DFT results

[r²SCAN] (110)-oriented L12 triiron aluminide surface, terminated by 2 Fe, with FeAl beneath: WF = 3.89 eV
[r²SCAN+rVV10] (210)-oriented Ga₄SbAs₃ surface in P4̄3m, terminated by half a plane of Ga, with SbAs beneath: WF = 4.11 eV
[r²SCAN] CuV2S4 in Fd-3m, (111) surface, ending in Cu over 4 S: WF = 5.62 eV
[r²SCAN] Zr3Ge in P42/n, (001) surface, ending in Zr (out of ZrGe) over Ge (out of ZrGe), Zr, Zr, Zr, Zr, ZrGe, ZrGe and Zr: WF = 3.79 eV
[r²SCAN] (100)-oriented GdReB₄ surface in Pbam, terminated by B (out of GdReB₂), with B, GdReB (out of GdReB₂) and B beneath: WF = 4.21 eV
[r²SCAN] (0001)-oriented PrAuIn surface in P6̄2m, Pr₃Au-terminated, with Au₂In₃ beneath: WF = 2.85 eV
[r²SCAN] Pd2Sb in Cmc21, (100) surface, ending in Pd2Sb over Pd2Sb: WF = 4.63 eV
[r²SCAN] ScCuGe in P-62m, (0001) surface, ending in Cu3Ge2 over Sc3Ge: WF = 4.97 eV
[r²SCAN] (104)-oriented CoCu₃Al₄ surface in P4/mmm, CoCu₃Al₄-terminated, with CoCu₃Al₄ beneath: WF = 4.62 eV
[r²SCAN] (311)-oriented CuMnCr₄Se₈ surface in F4̄3m, terminated by Se (out of 3 Se), with Cr, 3 Se and Se beneath: WF = 5.69 eV
[r²SCAN] (100)-oriented Ti₄CN₃ surface in Pm3̄m, Ti₂CN-terminated, with Ti₂N₂ beneath: WF = 3.39 eV
[r²SCAN] (101)-oriented D023 hafnium trialuminide surface in I4/mmm, terminated by half a plane of Al, with Al, Al, Al and Hf beneath: WF = 4.35 eV
[r²SCAN] (0001)-oriented hcp cobalt metal surface in P6₃/mmc, Co-terminated, with Co beneath: WF = 5.00 eV; vs measured: work function 5.1 eV (hcp, (0001) face, 300 K, photoemission)
[r²SCAN] (001)-oriented AgGe₂As₃ surface in Cc, AgGe₂-terminated, with 3 As beneath: WF = 4.37 eV
[r²SCAN] (110)-oriented Zr₂Ni₂Sn surface in P4/mbm, terminated by half a plane of Sn, with Zr beneath: WF = 4.17 eV
[r²SCAN] (011̄2)-oriented Sc₈CO₃N₃ surface in R3̄m, Sc₄CON-terminated, with Sc₄O₂N₂ beneath: WF = 2.54 eV
[r²SCAN] (110)-oriented Ti₆PdSb surface in Pm3̄, terminated by half a plane of PdSb, with 2 Ti beneath: WF = 3.86 eV
[r²SCAN] (001)-oriented Y₄PdAu₃ surface in Pmm2, Y-terminated, with Pd beneath: WF = 3.11 eV
[r²SCAN] ZrRhSn in P-62c, (0001) surface, ending in half a plane of Rh over 3 Sn: WF = 4.65 eV
[r²SCAN] (111)-oriented ZnMn₂Se₄ surface in Fd3̄m, Zn-terminated, with 3 Se beneath: WF = 5.60 eV
[r²SCAN] Mg2MnTi3S8 in R-3m, (01-12) surface, ending in half a plane of Mg over Ti2S4: WF = 4.62 eV
[r²SCAN] (103)-oriented BaMg₂Pt₂ surface in I4/mmm, Mg-terminated, with Pt beneath: WF = 3.11 eV
[r²SCAN] (0001)-oriented MnBe₂ surface in P6₃/mmc, terminated by 3 Be, with Mn beneath: WF = 4.77 eV
[r²SCAN] (0001)-oriented La₂Zn₆Ge₃ surface in P6̄2m, Zn₃Ge₃-terminated, with La₂Zn₃ beneath: WF = 4.85 eV